Calculations on ZnAl (No. 221) with GGA-PBEsol yield a heat of formation of 0.1 eV atom⁻¹.
With PBE+D3, we obtain for InGaAl2N4 (I-4) (at 7.5 GPa) an average volume per atom of 12 Å3/atom.
With GGA-PBEsol, we obtain for rock-salt rubidium hydride (-0.75% (001) biaxial strain) an average volume per atom of 25 Å3/atom. When unstrained RbH (Fm-3m) is measured, the volume is 27.50 Å³/atom (diffraction).
Calculations on zinc-blende aluminium arsenide (No. 216) (-2% (001) biaxial strain) with HSE06@PBE yield a calculated smallest direct gap of 2.903 eV. As measured, unstrained AlAs (F-43m) has a smallest direct gap of 3.02 eV (300 K).
With GGA-PBEsol, we obtain for wurtzite BP (P63mc) (+2% biaxial strain in the (0001) plane, other dimensions held) a calculated electronic band gap of 1.0 eV. Experimentally, unstrained BP (phase not stated) has a band gap of 2.1 eV (indirect, approximate).
With GGA-PBE, we obtain for MoGe (No. 198) (-1% (001) biaxial strain) a theoretical density of 9.077 g/cm³, a mean nearest-neighbour distance of 2.499 Å, a minimum first-shell distance around Ge of 2.499 Å, a maximum first-shell Ge–neighbour separation r$_{max}$ of 3.099 Å and a strain perpendicular to the (001) plane of 0.659 %.
Calculations on Au$_{2}$BiSbSe$_{4}$ (No. 9) (cell parameters taken from Au$_{2}$BiSbS$_{4}$) with r2SCAN+rVV10 yield an electron effective mass m* of 0.57 m_e.
Calculations on MgGdCo$_{4}$ (No. 216) with WC (remark: not the ground state) yield a DOS spin polarization near E$_{F}$ of -62.84 % and a highest spin magnetic moment among all atomic sites of 6.812 Bohr magnetons.
Calculations on Ba$_{2}$LaAg$_{5}$O$_{6}$ (No. 12) with MACE-MPA-0 (machine-learned potential) yield a bulk elastic modulus of 72 GPa.
With GGA-PBEsol, we obtain for YScSi2O7 (C2) (+2% uniaxial strain along [100]) a calculated smallest direct gap of 4.830 eV.
With GGA-PBE, we obtain for BaPbSn$_{2}$O$_{6}$ (No. 123) ([110] axis strained uniaxially by -1%) (remark: doubtful) a harmonic mean of the directional hole effective masses of 1.481 m_e.
Calculations on Si$_{7}$C (No. 215) with r²SCAN yield an average volume per atom of 17 Å3/atom.
Calculations on TiGeSi$_{2}$O$_{8}$ (No. 156) (cell parameters taken from ZrGeSi$_{2}$O$_{8}$) with GGA-PBEsol yield a harmonic mean of the directional hole effective masses of 1.906 m_e.
With PET-OMat-S (machine-learned potential), we obtain for LaCu$_{3}$Pt$_{2}$ (No. 191) ([1-100] axis strained uniaxially by -1.6%) an E$_{strained}$ − E$_{unstrained}$ of 1.584 meV per atom and a uniaxial tensile stress (negative in compression) of -1.885 GPa.
With GFN1-xTB (tight binding), we obtain for WMo$_{3}$S$_{8}$ (No. 44) (under +1.8% shear between [100] and [001]) (remark: doubtful: it relaxed to a cell whose proportions differ from the given one's by over 8%) an electron effective mass m* of 0.84 m_e.
Calculations on RuCo$_{2}$NiSi$_{8}$ (No. 47) (-0.75% (001) biaxial strain) with r²SCAN yield a maximum first-shell Ru–neighbour separation r$_{max}$ of 2.418 Å and a strain perpendicular to the (001) plane of 0.723 %.
With GGA-PBE, we obtain for Sr3CdFe2O6 (C2/m) (-1.6% biaxial strain in the (100) plane) an average volume per atom of 14 Å3/atom.
Calculations on TiMo$_{2}$ (No. 69) with GGA-PBE yield a lattice parameter along the a axis of 3.152 Å, a lattice parameter b of 4.569 Å, a c-axis length of 13.27 Å, a theoretical density of 8.337 g/cm³, a mean nearest-neighbour distance of 2.697 Å and a minimum first-shell distance around Ti of 2.733 Å.
With MACE-MPA-0 (machine-learned potential), we obtain for GeSi$_{3}$C$_{6}$ (No. 8) (remark: doubtful: this method may have relaxed the cell to another structure than the given one) an average volume per atom of 10 Å3/atom.
With r²SCAN, we obtain for Ta$_{3}$W$_{3}$N$_{4}$ (No. 99) ([110] axis strained uniaxially by -1%) a mean transverse strain ε$_{trans}$ of 0.243 %.
Calculations on Hf$_{2}$VRu$_{3}$Si$_{3}$ (No. 38) with GGA-PBEsol yield an average volume per atom of 15 Å3/atom.
Calculations on Sn$_{2}$SSe (No. 123) with r²SCAN yield a wavenumber of the lowest-lying optical phonon at the Brillouin zone centre (negative if imaginary) of -119.5 1/cm.
Calculations on Ga3PAs2 (P3m1) with PBE+D3(BJ) yield an elastic modulus C$_{33}$ of 150.9 GPa, an elastic modulus C$_{44}$ of 39.07 GPa, a Poisson's ratio from the Hill-averaged bulk and shear moduli of 0.253, a H$_{V}$ (empirical estimate) of 6.679 GPa, a polycrystalline longitudinal sound velocity of 5.254 km/s and a transverse wave speed c$_{T}$ in a polycrystalline solid of 3.023 km/s.
Calculations on Sc2BiLaO6 (P-3m1) with GGA-PBE yield an electron effective mass m* of 0.53 m_e.
Calculations on zinc-blende stannous sulfide with LDA (VWN) (remark: doubtful: it includes the strain energy of another functional's geometry) yield a ΔE (vs. Pnma phase) of 395.5 meV per atom.
Calculations on NbWO$_{4}$ (No. 31) with r2SCAN+rVV10 yield a DOS within ~0.4 eV of E$_{F}$ of 0.392 states/eV per atom.
With GFN1-xTB (tight binding), we obtain for InGaN$_{2}$ (No. 8) ([100] axis strained uniaxially by +1.5%) an E$_{strained}$ − E$_{unstrained}$ of 1.056 meV per atom and a uniaxial tensile stress (negative in compression) of 1.510 GPa.
With GGA-PBE, we obtain for K$_{6}$Si$_{2}$O$_{7}$ (No. 14) an average volume per atom of 18 Å3/atom. In the lab, it shows a volume of 17.05 Å³/atom (diffraction).
With LDA, we obtain for WMoSe$_{3}$Te (No. 156) (remark: doubtful: it includes the strain energy of another functional's geometry) a heat of formation of -0.5 eV atom⁻¹.
Calculations on Li$_{2}$ReMoO$_{6}$ (No. 148) with MACE-MPA-0 (machine-learned potential) yield a modulus of rigidity (Hill average) of 63.89 GPa, an isotropic Young's modulus in the Voigt–Reuss–Hill (VRH) scheme of 164.5 GPa, an elastic modulus C$_{11}$ of 224.7 GPa, an elastic modulus C$_{12}$ of 80.61 GPa, an elastic modulus C$_{13}$ of 97.11 GPa and an elastic modulus C$_{33}$ of 168.9 GPa.
Calculations on Ga$_{2}$AlAs$_{2}$Sb (No. 156) with r²SCAN yield a lattice parameter along the a axis of 4.123 Å, a c-axis length of 10.12 Å, a theoretical density of 4.883 g/cm³ and a mean nearest-neighbour distance of 2.486 Å.
Calculations on Pt$_{3}$In$_{3}$Sn$_{2}$ (No. 25) (-0.5% (100) biaxial strain) with MACE-MPA-0 (machine-learned potential) yield an average volume per atom of 23 Å3/atom.